hexagonal MoTe2, isolated sheet, 4 layers
functional: rev-vdW-DF2
electron affinity: 4.18 eV
expt.: MoTe2 (P63/mmc): electron affinity = 4.14 eV (film, 5.6 nm, UPS valence edge combined with the Tauc gap)

Mg3STe2(11-20) slab [#164], 10.0 Å film
functional: WC
remark: doubtful: it includes the strain energy of another functional's geometry
surface energy: 0.69 J/m2

Al2CS [#160], substitutional Ge impurity at the Al site (3-fold site), 7.14% Ge
functional: HSE
remark: doubtful
net spin moment of the cell: 0.250 μB
largest spin moment on one atom: 0.050 μB

ScAlN2 [R3m], neutral Al vacancy, 28-atom cell
functional: DFT-LDA
remark: doubtful
largest spin moment on one atom: 0.465 μB

AlZr3Hf2N6 [#5]
functional: AM05
density of states within about 0.4 eV of the Fermi level: 0.228 states/eV per atom

NiCoB2(010) slab [#38], 4.4 Å film
functional: GGA-PBE
surface energy: 2.83 J/m2

ordered Ta0.5Nb0.5N(11-20) slab [#187], 4.4 Å film
functional: GGA-PBEsol
mean distance to the nearest neighbour: 2.025 Å
distance between the film's outermost nuclei: 2.904 Å
shortest distance between two atoms: 1.986 Å

Bi2InSbTe6 [Pm], sheet, 2 layers
functional: PBE+D3(BJ)
remark: doubtful
ionization energy: 5.10 eV

ordered In0.75Al0.25P0.75As0.25 [#156]
functional: rSCAN
calculated widest gap near the Fermi level: 1.022 eV
calculated gap between filled and empty levels: 1.022 eV

Cd3SSeTe(11-20) slab [#156], 4.4 Å film
functional: GGA-PBE
calculated smallest direct gap: 1.981 eV

WSeS [#12], isolated sheet, 1 layer
functional: DFT-LDA
electron affinity: 3.81 eV

KH [Fm-3m], (001) surface, 11.2 Å film
functional: r2SCAN+D3(BJ)
remark: doubtful: the cell, or its vacuum, may be too small for this result
electron affinity: 0.39 eV

Zn2BeS3(11-20) slab [#156], 5.5 Å film
functional: GGA-PBEsol
electron affinity: 3.91 eV

ordered Ge0.5SiSn0.5C [#156], neutral Ge monovacancy, 24-atom cell
functional: optB88-vdW
density of states within about 0.4 eV of the Fermi level: 0.208 states/eV per atom

WMoS4 [Pm], sheet, 1 layer
functional: HSE06@PBE
electron affinity: 3.61 eV

NbTiO4 [#119]
functional: GGA-PBE
net magnetic moment: 0.11 μB/atom

Hf2Zr2TiN5 [R-3m]
functional: rSCAN
density of states within about 0.4 eV of the Fermi level: 0.341 states/eV per atom

ordered Cd0.75Hg0.25Te0.5S0.5 [#8]
functional: LAK
remark: doubtful: it includes the strain energy of another functional's geometry
energy of mixing from Cd3HgTe4 and Cd3HgS4 in the Cm structure: 58.12 meV/atom

SnNa4S4(001) slab [#114], 7.0 Å film
functional: WC
remark: doubtful: it includes the strain energy of another functional's geometry
surface energy: 0.40 J/m2

rock-salt ZrN(001) slab, 20.5 Å film
functional: PW91
density of states within about 0.2 eV of the Fermi level: 0.348 states/eV per atom

TiAl [P-3m1], (10-10) surface, 5.1 Å film
functional: WC
remark: doubtful: it includes the strain energy of another functional's geometry
surface energy: 1.56 J/m2

SnC [#160]
functional: HSE
calculated widest gap near the Fermi level: 1.492 eV
calculated gap between filled and empty levels: 1.492 eV

BiPbTi2O6 [#146], isolated sheet, 2 layers
functional: r²SCAN
remark: doubtful
work function: 2.72 eV

ordered CsYCdTe0.5Se2.5 [#38]
functional: GGA-PBE
hole mass (harmonic mean over directions): 0.453 m_e
energy of mixing from CsYCdSe3 and CsYCdTe3 in the Cmcm structure: 9.168 meV/atom

B1 MgS
functional: MS2
calculated widest gap near the Fermi level: 3.329 eV
calculated gap between filled and empty levels: 3.329 eV

Sn3S2Se4 [#12], isolated sheet, 2 layers
functional: PBE+D3(BJ)
cleavage energy: 0.35 J/m2

Ba2PCl [R-3m], (11-20) surface, 9.2 Å film
functional: GGA-PBE
electron affinity: 1.80 eV

ordered Ga0.4Al0.6P0.6As0.4 [#44]
functional: PET-MAD-S 1.6 (machine-learned potential)
volume: 21.4 Å³/atom

anti-CdI2-type Ag2O
functional: r2SCAN+rVV10
calculated band gap: 0.00 eV
expt.: Ag2O (Pn-3m): band gap = 1.35 eV (approximate)

ZnCd5S2Se4 [#156], neutral Zn self-interstitial, 36-atom cell, from the pure elements
functional: GGA-PBE
remark: doubtful: it includes the strain energy of another functional's geometry
formation energy: 1.86 eV

Al2CuCo [#123]
functional: PET-OMat-S (machine-learned potential)
bulk modulus: 140 GPa

Hg2P3Cl(001) slab [#15], 11.2 Å film
functional: PBE+D3
electron affinity: 4.77 eV